| formula | symmetry | case | theory | volume [Å³/atom] | expt. |
|---|---|---|---|---|---|
| ordered Sn₀.₇₅Ge₀.₂₅Se | Pm, no. 6 | -1% biaxial strain parallel to (001) | rev-vdW-DF2 | 25.9 | - |
| HgZn4Se4Te | Imm2 | -2.4% biaxial strain in the (001) plane | Stillinger-Weber (force field) | 24.4 | - |
| EuZn2Ge2 | I4/mmm | at 0.5 GPa | MACE-MPA-0 (machine-learned potential) | 19.9 | - |
| CuCrO₃ (copper chromium oxide) | Cc, no. 9 | - | PBE+U | 10.8 | - |
| CaCNSb | R3m | at 1.5 GPa | MACE-MPA-0 (machine-learned potential) | 21.1 | - |
| ErAs (erbium arsenide) | Fm3̄m, no. 225 | - | MACE-MPA-0 (machine-learned potential) | 24.0 | volume 23.54 Å³/atom (diffraction) |
| V₂Pb₃Ge₄O₁₄ | P321, no. 150 | - | PBE+U | 14.1 | - |
| CaCu5-type LaCo5 | P6/mmm | - | AM05 | 13.7 | volume 14.96 Å³/atom (diffraction) |
| Zn₄HgS₃Se₂ | Cm, no. 8 | -1% biaxial strain parallel to (0001) | PET-MAD-S 1.6 (machine-learned potential) | 21.7 | - |
| PtNiGe₂ (platinum nickel germanide) | Pmc2₁, no. 26 | - | DFT-PBEsol | 14.6 | - |
| Cs2RbBiF6 | Fm-3m | - | DFT (r2SCAN) | 23.6 | volume 22.96 Å³/atom (diffraction) |
| Cu₂InAlO₄ (copper indium aluminum oxide) | C2/m, no. 12 | - | SevenNet-0+D3(BJ) (machine-learned potential) | 12.0 | - |
| GaP (gallium phosphide) | R3̄m, no. 166 | - | DFT (LDA) | 19.7 | GaP (F-43m): volume 20.24 Å³/atom (diffraction) |
| ordered Hf₀.₅Ti₀.₅O₂ | Cmmm, no. 65 | - | DFT-PBEsol | 11.3 | - |
| Ti2Nb3CN4 | Immm | +2.4% biaxial strain in the (010) plane | PET-OMAD-S (machine-learned potential) | 10.6 | - |
| monoclinic SnCu₂S₃ | - | - | revPBE+D3 | 20.1 | volume 20.06 Å³/atom (293 K, diffraction) |
| intermetallic WCu₅ | P6₃22, no. 182 | - | DFT-PBEsol | 12.2 | - |
| KCrS2 | R-3m | - | DFT (r2SCAN) | 20.4 | volume 19.99 Å³/atom (diffraction) |
| AuBiH4 | Cmmm | at 4 GPa | rev-vdW-DF2 | 11.8 | - |
| CdGeAs₄P₂ | P6̄m2, no. 187 | under 3 GPa | PET-OMat-S (machine-learned potential) | 19.0 | - |
| TaNbVN₃ (tantalum niobium vanadium nitride) | Pm, no. 6 | -1.2% biaxial strain parallel to (100) | DFT-PBE | 10.1 | - |
| Mg2SiO4 | P-3m1 | -1% uniaxial strain along [0001] | DFT (LDA) | 10.1 | unstrained Mg2SiO4 (Pnma): volume 10.37 Å³/atom (diffraction) |
| ordered Cd₀.₅Hg₀.₅Se | P4̄m2, no. 115 | -0.5% biaxial strain parallel to (001) | WC | 29.2 | - |
| CsSn₂Cl₅ (cesium tin chloride) | I4/mcm, no. 140 | +2% biaxial strain parallel to (001) | DFT-PBE | 33.8 | unstrained CsSn2Cl5 (I4/mcm): volume 30.91 Å³/atom (diffraction) |